{"formula": "ScZrZn2", "sg": "Fm-3m", "case": "neutral Zn-on-Sc antisite, 32-atom cell, from the pure elements", "xc": "r²SCAN", "formation energy [eV]": 0.85}
{"formula": "Cu2AgNi3O6", "sg": "C2/m, no. 12", "xc": "PBEsol", "remark": "doubtful: it relaxed to a cell whose proportions differ from the given one's by over 8%", "calculated band gap [eV]": 0.00}
{"formula": "ordered Cs0.5Rb0.5HBr2", "sg": "I422, no. 97", "xc": "vdW-DF-cx", "shear modulus (Hill average) [GPa]": 4.79, "Young's modulus (Hill average) [GPa]": 12.75, "elastic constant C11 [GPa]": 20.10, "elastic constant C12 [GPa]": 11.92, "elastic constant C13 [GPa]": 8.33, "elastic constant C33 [GPa]": 16.80}
{"formula": "Mg3La3AuIn2", "sg": "P31m, no. 157", "case": "neutral indium vacancy (VIn), 27-atom simulation cell, with respect to the elemental phases", "xc": "TM", "remark": "doubtful: it includes the strain energy of another functional's geometry", "formation energy [eV]": 1.96}
{"formula": "MoCo3Al2(101)", "sg": "P4/mmm, no. 123", "case": "5.2 Å thick layer", "xc": "v2-sregTM", "work function [eV]": 4.18}
{"formula": "Pd6SnSb2(10-10)", "sg": "P-62m, no. 189", "case": "6.4 Å thick layer", "xc": "HSE06", "work function [eV]": 4.48}
{"formula": "Cs2LuAgF6(110)", "sg": "Fm-3m, no. 225", "case": "6.4 Å thick layer", "xc": "N12-SX", "electron affinity [eV]": 2.62}
{"formula": "TiPd12Sn3", "sg": "P4/mmm, no. 123", "case": "neutral palladium vacancy (VPd) (site 5 of 5), 32-atom simulation cell, with respect to the elemental phases", "xc": "optB88-vdW", "remark": "doubtful: it includes the strain energy of another functional's geometry", "formation energy [eV]": 0.73}
{"formula": "ZrNiCuAl", "sg": "P-3m1, no. 164", "case": "aluminum-site gallium (GaAl) (next to 6 Ni), site fraction 1/8", "xc": "r²SCAN", "substitution energy [eV]": 0.19}
{"formula": "chalcopyrite CuAlSe2", "sg": "I-42d", "case": "Nb substituting for Cu, 1 in 10", "xc": "r²SCAN", "net spin moment of the cell [μB]": 4, "largest spin moment on one atom [μB]": 2.226}
{"formula": "EuCo2P2", "sg": "I4/mmm", "xc": "PBEsol", "lattice constant a [Å]": 3.805, "lattice constant c [Å]": 9.664, "density [g/cm³]": 7.873, "mean distance to the nearest neighbour [Å]": 2.368, "shortest distance between two atoms [Å]": 2.215, "expt.": "a = 3.76, c = 11.337 Å (ThCr2Si2-type tetragonal, 300 K, powder XRD)"}
{"formula": "CaMg6VO8", "sg": "P4/mmm, no. 123", "case": "neutral antisite vanadium on the magnesium sublattice (site 2 of 3), 32-atom simulation cell, with respect to the elemental phases", "xc": "r2SCAN+D3(BJ)-ATM", "formation energy [eV]": 1.71}
{"formula": "A15 Mo3Pt", "sg": "Pm-3n, no. 223", "xc": "HSE12s", "density of states within about 0.4 eV of the Fermi level [states/eV per atom]": 0.838}
{"formula": "Mg2CdSe2Te", "sg": "Cmc21", "case": "(100) surface, 6.5 Å film", "xc": "PBEsol", "ionization potential [eV]": 5.81}
{"formula": "MnFeBr4", "sg": "R-3m, no. 166", "case": "bromine-site tellurium (TeBr) (next to 3 Mn), site fraction 1/16", "xc": "rVV10", "substitution energy [eV]": 1.99}
{"formula": "CoIn2", "sg": "Fddd", "case": "(100) surface, 6.4 Å film", "xc": "r²SCAN", "work function [eV]": 4.02}
{"formula": "NaCd4As3", "sg": "R-3m, no. 166", "xc": "r2SCAN+D3(BJ)", "density of states within about 0.4 eV of the Fermi level [states/eV per atom]": 0.054}
{"formula": "wolframite-type GaTaO4", "sg": "P2/c", "case": "Ag substituting for Ga, 1 in 4", "xc": "PBEsol", "substitution energy [eV]": 5.88}
{"formula": "Zr5AlSb3", "sg": "P63/mcm", "case": "neutral Al vacancy, 36-atom cell", "xc": "r2SCAN-L", "density of states within about 0.4 eV of the Fermi level [states/eV per atom]": 0.554}
{"formula": "KSrBr3", "sg": "Cmcm", "case": "(100) surface, 8.8 Å film", "xc": "HSE06", "calculated band gap [eV]": 4.66}
{"formula": "Nb10Ge7", "sg": "P-31m, no. 162", "case": "neutral niobium vacancy (VNb) (site 1 of 3), Nb-rich limit, 34-atom supercell", "xc": "r²SCAN", "formation energy [eV]": 1.78}
{"formula": "Sc3Rh2Ag", "sg": "P4/mmm, no. 123", "case": "neutral rhodium vacancy (VRh), 24-atom host supercell", "xc": "PBEsol", "density of states within about 0.4 eV of the Fermi level [states/eV per atom]": 0.725}
{"formula": "TiPd4", "sg": "I4/m, no. 87", "case": "neutral antisite titanium on the palladium sublattice (TiPd), 30-atom host supercell", "xc": "HISS", "density of states within about 0.4 eV of the Fermi level [states/eV per atom]": 0.545}
{"formula": "Mn3Cr5Co4Ge4", "sg": "P-43m, no. 215", "xc": "LDA (VWN)", "remark": "doubtful", "calculated band gap [eV]": 0.00}
{"formula": "Ti2MoAl", "sg": "P4/mmm, no. 123", "xc": "PBEsol", "volume [Å³/atom]": 15.7}
{"formula": "AgS2", "sg": "Pa-3", "case": "neutral Ag-on-S antisite, 24-atom cell, S-rich", "xc": "PBEsol", "formation energy [eV]": 1.45}
{"formula": "Ba4CaInAl5", "sg": "P-6m2, no. 187", "case": "neutral antisite indium on the calcium sublattice (InCa), 44-atom simulation cell, with respect to the elemental phases", "xc": "r2SCAN+SOC", "formation energy [eV]": 0.49}
{"formula": "Cs2PtHgBr6(100)", "sg": "I4/mmm, no. 139", "case": "11.7 Å thick layer", "xc": "HSE12", "calculated band gap [eV]": 2.43}
{"formula": "ZrIrPtZn", "sg": "I-4m2, no. 119", "xc": "BLYP", "calculated band gap [eV]": 0.00}
{"formula": "FeNi5(110)", "sg": "P4/mmm, no. 123", "case": "5.2 Å thick layer", "xc": "r2SCAN+rVV10", "magnetic moment [μB/atom]": 1.16}
{"formula": "half-Heusler VRuSb(110)", "sg": "F-43m, no. 216", "case": "8.4 Å thick layer", "xc": "PBEsol", "calculated band gap [eV]": 0.00}
{"formula": "HfZrTi2S4Se4", "sg": "C2/m", "xc": "LDA", "remark": "doubtful: it includes the strain energy of another functional's geometry", "formation energy [eV/atom]": -1.46}